First-principles data

Compound & Space group & System & Functional & Remark & Result & experimental value \\
\hline
NiTi$_{11}$O$_{24}$ & C2/m & - & r2SCAN & - & volume 11.2 Å³/atom & - \\
Rh$_3$Al$_4$ & Cmmm & - & r2SCAN & - & density 6.73 g/cm³; energy above competing phases 56 meV/atom; cohesive energy 5.37 eV/atom; states at Fermi level 0.30 per eV per atom & - \\
Fe$_3$Al$_2$O$_2$N & P-3m1 & - & r2SCAN & the magnetic order is undecided & net moment 1.12 μB/atom & - \\
Ca$_2$TaSbO$_7$ & C2/m & ion: O, by: vacancy, directions: 1 & r2SCAN (on a learned potential's structures, which DFT didn't relax again where its forces were small, with any size correction from that potential's own relaxations) & here with no correction for the supercell's size & migration barrier for O by vacancies along the easiest path 3.64 eV & - \\
Nb2CSeS & P321 & - & r2SCAN+rVV10 & - & net moment 0.00 μB/atom & - \\
Na$_2$Ga$_2$SiSe$_6$ & I4/mcm & - & r2SCAN+rVV10 & - & density 4.21 g/cm³; energy above competing phases 5 meV/atom; cohesive energy 3.55 eV/atom & - \\
Co & Fm-3m & nonmagnetic calculation & r2SCAN & - & volume 9.9 Å³/atom & Co (Fm-3m): volume 11.13 Å³/atom (diffraction) \\
Sc$_3$Ti$_6$C$_8$ & P-31m & - & r2SCAN & - & shear modulus 135 GPa; Young's modulus 329 GPa & - \\
Ba$_6$Hf$_5$TiO$_{18}$ & Amm2 & - & r2SCAN & - & density 7.91 g/cm³; energy above competing phases 1 meV/atom; cohesive energy 6.94 eV/atom & - \\
Lu$_7$GeNb$_7$WO$_{32}$ & P2 & - & a fit to the RPA's screening (on r2SCAN's bands) & - & inverse range of the screening 1.43 Å⁻¹ & - \\
Cs$_2$BaSiO$_4$ & Cmce & - & r2SCAN & - & density 4.96 g/cm³; energy above competing phases 11 meV/atom; cohesive energy 5.06 eV/atom & - \\
AgBi$_2$TaTe$_2$O$_{10}$ (1-11) & P-1 & - & r2SCAN & - & surface energy 0.45 J/m2 & - \\
KLi$_2$SbTe$_4$ (310) & I-42m & - & r2SCAN+rVV10 & - & surface energy 0.35 J/m2 & - \\
Mg4TeSe3 & P4/nmm & - & r2SCAN+rVV10 & - & shear modulus 41 GPa; Young's modulus 101 GPa & - \\
KNdW$_2$O$_8$ & I-4 & - & r2SCAN & 4f levels left out & calculated least direct gap 4.49 eV & - \\
Na$_2$ScSbSe$_4$ & R-3m & - & r2SCAN+rVV10 & - & volume 23.9 Å³/atom & - \\
Ba$_{26}$TmO$_{26}$N & I4mm & - & r2SCAN0 & - & density 6.17 g/cm³; energy above competing phases 29 meV/atom & - \\
HfIrCuSn & F-43m & - & r2SCAN & - & volume 16.7 Å³/atom & - \\
CsTaWN4 & P-3m1 & - & r2SCAN+rVV10 & - & density 5.99 g/cm³; energy above competing phases 70 meV/atom; cohesive energy 6.08 eV/atom & - \\
Pd3Cu2 & P4/mmm & - & r2SCAN & - & density 10.90 g/cm³; energy above competing phases 12 meV/atom; cohesive energy 4.10 eV/atom; states at Fermi level 0.87 per eV per atom & - \\
K$_3$Be$_2$As$_2$ & R-3m & - & a learned potential, on a structure that the potential relaxed and DFT didn't & - & volume by a learned potential, on a structure that it relaxed and DFT didn't 26.84 Å³ per atom; formation energy by a learned potential, on a structure that it relaxed and DFT didn't -0.407 eV per atom; energy above rivals by a learned potential, on a structure that it relaxed and DFT didn't 72 meV per atom & - \\
Hf$_3$WOs$_2$N & Fd-3m & - & r2SCAN & - & energy of formation -0.94 eV/atom & - \\
scheelite LuVO$_4$ & - & - & a learned potential, on slabs that it relaxed and DFT didn't & - & mean surface energy of the equilibrium shape, from slabs that a learned potential relaxed and DFT didn't 1.15 J/m²; share of the equilibrium shape on its main form of face, from slabs that a learned potential relaxed and DFT didn't 23 %; flatness of the equilibrium shape, from slabs that a learned potential relaxed and DFT didn't 1.2; elongation of the equilibrium shape, from slabs that a learned potential relaxed and DFT didn't 1; sphericity of the equilibrium shape, from slabs that a learned potential relaxed and DFT didn't 0.95 & - \\
K$_2$BaTe$_2$ & P2$_1$2$_1$2$_1$ & - & rev-vdW-DF2 & - & net moment 0.00 μB/atom & - \\